Computed values

β′-LiNiPO4 by r²SCAN+U => largest atomic moment 1.73 μB, magnetisation 0.00 T, lead of parallel spins over the best other order -7 meV per magnetic atom; vs expt.: LiNiPO4 (olivine, Pnma): ordered moment 2.2 μB (for Ni)
Mn2Se3 (manganese selenide) [R-3, #148] by r²SCAN+rVV10 => largest atomic moment 4.09 μB, magnetisation 0.89 T, size of the spin polarisation at Fermi level 100 %, lead of parallel spins over the best other order 32 meV per magnetic atom
Mn-Co compound MnCo5 [Cmmm, #65] by DFT (r2SCAN) => largest atomic moment 3.32 μB, magnetisation 2.20 T, size of the spin polarisation at Fermi level 63 %, lead of parallel spins over the best other order 180.6 meV per magnetic atom
LiCdVF6 (lithium cadmium vanadium fluoride) [P-31c, #163] by hybrid DFT (HSE06) (remark: the magnetic order is undecided) => largest atomic moment 1.55 μB, magnetisation 0.21 T, lead of parallel spins over the best other order 0.0 meV per magnetic atom
Co-Pt compound Co3Pt2 [Fdd2, #43] by DFT (r2SCAN) => largest atomic moment 2.15 μB, magnetisation 1.24 T, size of the spin polarisation at Fermi level 66 %, lead of parallel spins over the best other order 95 meV per magnetic atom
MgMn6P4 (magnesium manganese phosphide) [P-6m2, #187] by DFT (r2SCAN) => largest atomic moment 2.78 μB, magnetisation 0.00 T, size of the spin polarisation at Fermi level 0.00 %, lead of parallel spins over the best other order -29 meV per magnetic atom
MAX-phase Mn2GaC by DFT (r2SCAN) => largest atomic moment 2.38 μB, magnetisation 0.00 T, size of the spin polarisation at Fermi level 0.00 %, lead of parallel spins over the best other order -21 meV per magnetic atom; vs expt.: Mn2GaC (P63/mmc): ordered moment 1.51 μB (film, 150 nm, for Mn, 300 K, neutron diffraction)
Tl-1201 (TlSr2CuO5) by DFT (r2SCAN) => largest atomic moment 0.08 μB, magnetisation 0.01 T, size of the spin polarisation at Fermi level 31 %
LaMn2Si2 [I4/mmm] by DFT (r2SCAN) => largest atomic moment 3.53 μB, magnetisation 0.00 T, size of the spin polarisation at Fermi level 0.00 %, lead of parallel spins over the best other order -127 meV per magnetic atom; vs expt.: ordered moment 2.4 μB (for Mn, roughly, the total moment in a canted structure, at 2 K, by neutron diffraction), net moment 0.688 μB/atom (give or take 0.08, the ferromagnetic component of a canted order, at 3 K, by neutron diffraction, on a powder)
LiNi2O4 (lithium nickel oxide) [Imma, #74] by r²SCAN+U => largest atomic moment 0.95 μB, magnetisation 0.18 T, lead of parallel spins over the best other order 3 meV per magnetic atom
NbFeB (niobium iron boride) [P-62m, #189] by DFT (r2SCAN) => largest atomic moment 1.82 μB, magnetisation 0.13 T, size of the spin polarisation at Fermi level 28 %, lead of parallel spins over the best other order -128 meV per magnetic atom
Sc2V2C3 (scandium vanadium carbide) [P4/mmm, #123] by DFT (r2SCAN) => largest atomic moment 0.86 μB, magnetisation 0.00 T, size of the spin polarisation at Fermi level 0.00 %, lead of parallel spins over the best other order -50 meV per magnetic atom
Ce-Fe-Ni compound Ce3Fe2Ni7 [R-3m, #166] by DFT (r2SCAN) => largest atomic moment 2.87 μB, magnetisation 0.30 T, size of the spin polarisation at Fermi level 42 %
La4MgMo2O12 (lanthanum magnesium molybdenum oxide) [R-3, #148] by r²SCAN+U => largest atomic moment 0.53 μB, magnetisation 0.00 T, lead of parallel spins over the best other order -4.8 meV per magnetic atom
Ti-Fe-Ga compound TiFe14Ga [Cmmm, #65] by DFT (r2SCAN) => largest atomic moment 2.82 μB, magnetisation 2.07 T, size of the spin polarisation at Fermi level 28 %
normal spinel CoGa2O4 by r²SCAN+U => largest atomic moment 2.52 μB, magnetisation 0.00 T, lead of parallel spins over the best other order -9 meV per magnetic atom